At the GGA-PBE level, monoclinic lithium metaborate shows a cell volume per atom of 9.9 A^3/atom. In the lab, LiBO2 (P21/c) shows a volume of 9.26 Å³/atom (diffraction).

According to r²SCAN, the Gd-Pt compound GdPt in Cmcm, no. 63 has a bulk modulus B0 of 107 GPa.

According to r²SCAN, the Sc-Ru-Zn compound Sc2RuZn5 in Pn-3m, no. 224 has a magnetic moment of 0.00 μB per atom.

According to r²SCAN, Hg4FeSe5 (mercury iron selenide) in I-4, no. 82 has a calculated band gap of 0.00 eV.

At the r²SCAN level, CaCuN in P4/mmm shows a magnetic moment of 0.00 μB per atom.

At the GGA-PBE level, the Sc-Ni-Sn compound Sc4Ni5Sn4 in P-43m, no. 215 shows a magnetic moment of 0.00 μB per atom.

According to r²SCAN, Sr2GeN2 in Cmce has an E_f of -0.81 eV/atom.

According to GGA-PBE, the Rh-Pd-Pt-In compound Rh2Pd2PtIn6 in P4/mmm, no. 123 has a bulk modulus B0 of 117 GPa.

At the r²SCAN+rVV10 level, GaPb2SbO6 in R3, no. 146 shows an E_f of -1.61 eV/atom.

According to r²SCAN, Tl2MgZnF6 (thallium magnesium zinc fluoride) in P4/mmm, no. 123 has a cell volume per atom of 13.8 A^3/atom.

According to r²SCAN+rVV10, NbNi8Te2 (niobium nickel telluride) in P-3, no. 147 (remark: the magnetic order is undecided) has a highest magnetic moment on any atom of 0.37 μ_B, a magnetic polarization J of 0.00 T, a magnitude of the spin polarisation of the Fermi-level density of states of 0.0 % and an E(lowest non-FM order) − E(FM) of -2 meV per magnetic atom.

According to r²SCAN, LaAu2ZnGe (lanthanum gold zinc germanide) in I4mm, no. 107 has an E_f of -0.65 eV/atom.

According to r²SCAN, Rb3KNa2P2 (rubidium potassium sodium phosphide) in P3m1, no. 156 has an ion-clamped dielectric constant (r²SCAN) of 5.81.

According to DD-r²SCANH with spin-orbit coupling, SrInGaO4 (strontium indium gallium oxide) in Pnma, no. 62 has an offset of the lowest direct gap above the band gap computed with DD-r²SCANH of 0.03 eV.

According to r²SCAN+U, K3TiCl2F4 in Pmna has an E_f of -2.98 eV/atom.

According to r²SCANh, LiCaP (lithium calcium phosphide) in Pnma, no. 62 has an E_f of -1.22 eV/atom.

At the GGA-PBE level, ScRhB4 (scandium rhodium boride) in Cmmm, no. 65 shows an E_f of -0.61 eV/atom.

At the r²SCAN level, MnCo6Sb in P-6m2 shows a cell volume per atom of 12.3 A^3/atom.

At the r²SCAN level, Rb3Na2Y5O10 (rubidium sodium yttrium oxide) in C2/m, no. 12 shows a ρ_calc of 4.67 g/cm³, an energy relative to the most stable decomposition products of 50 meV per atom and an E_coh of 5.61 eV/atom.

At the HSE level, LiCuGa2Se4 (lithium copper gallium selenide) in I-4, no. 82 shows a calculated band gap of 2.11 eV.

At the r²SCAN level, Mn4GeAs3 in Pmm2, no. 25 shows a highest magnetic moment on any atom of 3.65 μ_B, a magnetic polarization J of 1.19 T, a magnitude of the spin polarisation of the Fermi-level density of states of 10 % and an E(lowest non-FM order) − E(FM) of 21 meV per magnetic atom.

According to r²SCAN+rVV10, KLi2Ag3S3 (potassium lithium silver sulfide) in P6322, no. 182 has a cell volume per atom of 20.8 A^3/atom.

According to r²SCAN, Li4Pt3O8 (lithium platinum oxide) in R-3m, no. 166 has an E_f of -1.29 eV/atom.

According to GGA-PBE, NdTa3S6 (neodymium tantalum sulfide) in P6322, no. 182 has an E_f of -1.38 eV/atom.

According to r²SCAN linear response, mean field, α-VSr2O4 in I4/mmm, no. 139 (transition: Néel) has a linear-response MFA antiferromagnetic transition temperature T_N of 248 K.

According to GGA-PBE, Fe6Ge2P in P-62m, no. 189 has a ρ_calc of 7.82 g/cm³, an energy relative to the most stable decomposition products of 13 meV per atom, an E_coh of 4.72 eV/atom and an electronic density of states at the Fermi level N(EF) of 0.75 per eV per atom.

At the r²SCAN level, Sr2CrTaO6 (strontium chromium tantalum oxide) in Fm-3m, no. 225 shows an energy cost of O2 loss of 9.41 eV per molecule and a first-step weight loss due to O2 release of 4.8 %.

At the r²SCAN+U level, LiCoNbO4 (lithium cobalt niobium oxide) in Cmc21, no. 36 shows a highest magnetic moment on any atom of 2.56 μ_B, a magnetic polarization J of 0.00 T and an E(lowest non-FM order) − E(FM) of -2 meV per magnetic atom.

According to r²SCANh, Nowotny–Juza lithium zinc nitride has a calculated band gap of 1.78 eV. In experiments on it, the band gap is 1.91 eV (at an unstated temperature).

According to PBEsol, harmonic, Rb2CrO4 in C2/m has a lowest non-acoustic phonon frequency at Γ using the PBEsol functional (negative values denote imaginary modes) of 46 cm^-1, a highest Γ-point phonon frequency without LO-TO splitting (PBEsol) of 919 cm^-1, a lowest cell-doubling zone-boundary phonon frequency from PBEsol (imaginary frequencies given as negative) of 16 cm^-1, a GGA-PBEsol frequency of the leading phonon instability (negative, 0 if absent) of 0 cm^-1, an ω_max (PBEsol phonons) of 955 cm^-1 and a PBEsol mean phonon frequency ⟨ω⟩ of 318 cm^-1.

According to r²SCAN+U, Co3Fe9O16 (cobalt iron oxide) in P-4m2, no. 115 has a bipolar splitting energy of 1.41 eV.

At the r²SCAN+U level, Ca2TiTaO6 in P21/m shows a magnetic moment of 0.00 μB per atom.